DFT results

The (0 1 0) surface plane of MoW<sub>5</sub> (space group Cmmm, no. 65) (film thickness 20.2 Å) was studied in LDA, where its DOS within ~0.2 eV of E<sub>F</sub> equals 0.594 states/eV per atom. Heusler Ni2MnSn (space group Fm-3m) was studied in PBEsol, where its DOS within ~0.2 eV of E<sub>F</sub> equals 0.652 states/eV per atom, its mean Fermi velocity ⟨v<sub>F</sub>⟩ equals 4.387 10⁵ m/s, its spin polarisation of the electronic states near the Fermi level equals -27.68 % and its max. atomic spin moment m<sub>s</sub> equals 3.464 Bohr magnetons. The (11-20) surface of HfTaCN (space group R3m) (7.9 Å film) was studied in rev-vdW-DF2, where its DOS within ~0.2 eV of E<sub>F</sub> equals 0.427 states/eV per atom. TiVO4 (space group I-4m2) was studied in LDA, where its DOS within ~0.2 eV of E<sub>F</sub> equals 0.544 states/eV per atom, its spin polarisation of the electronic states near the Fermi level equals 89.15 % and its max. atomic spin moment m<sub>s</sub> equals 0.864 Bohr magnetons. A film with its surfaces parallel to the (110) planes of Ti<sub>2</sub>HgSn (thickness ≈ 7 Å, indexed as {101} in the underlying tetragonal cell, Pb substituted for the outermost Hg) was studied in revPBE, where its DOS within ~0.2 eV of E<sub>F</sub> equals 0.896 states/eV per atom. Measurements on NiFe (alloy, Fm-3m) find an ordered moment of 2.6 μB (for Fe, neutron diffuse scattering). NiFe (space group P-6m2) was studied in PBEsol, where its DOS within ~0.2 eV of E<sub>F</sub> equals 0.931 states/eV per atom, its mean Fermi velocity ⟨v<sub>F</sub>⟩ equals 3.161 10⁵ m/s, its spin polarisation of the electronic states near the Fermi level equals -43.94 % and its max. atomic spin moment m<sub>s</sub> equals 2.372 Bohr magnetons. A film with its surfaces parallel to the (001) planes of nickel hydride (roughly 9 angstroms thick) was studied in LDA (remark: doubtful), where its DOS within ~0.2 eV of E<sub>F</sub> equals 0.525 states/eV per atom. Within PBE+D3(BJ), an isolated sheet of Ge<sub>2</sub>P<sub>2</sub>Te (space group P-3m1, no. 164) (1-layer-thick film) is found to have a DOS within ~0.2 eV of E<sub>F</sub> of 0.388 states/eV per atom. The (1 0 1) surface plane of Y<sub>2</sub>BiO<sub>2</sub> (space group I4/mmm, no. 139) (film thickness 11.1 Å) was studied in r²SCAN (remark: doubtful), where its DOS within ~0.2 eV of E<sub>F</sub> equals 0.102 states/eV per atom. Within PBEsol, W5Mo2 (space group Fmmm) is found to have a DOS within ~0.2 eV of E<sub>F</sub> of 0.494 states/eV per atom. Within PBEsol, the (100) surface of Co2NiSi6 (space group I4/mmm) (3.8 Å film) is found to have a DOS within ~0.2 eV of E<sub>F</sub> of 0.528 states/eV per atom. The (0 0 1) surface plane of theta-CuGa<sub>2</sub> (film thickness 5.8 Å) was studied in PW91, where its DOS within ~0.2 eV of E<sub>F</sub> equals 0.492 states/eV per atom.